Simulation summary

crystal, symmetry, experiment, theory, average volume per atom [Å3/atom]
SiO2, P-62c, SiO2 (P3221): volume 12.54 Å³/atom (diffraction), PBE, 20
trigonal Te4Se5, P3m1, -, r2SCAN+rVV10, 28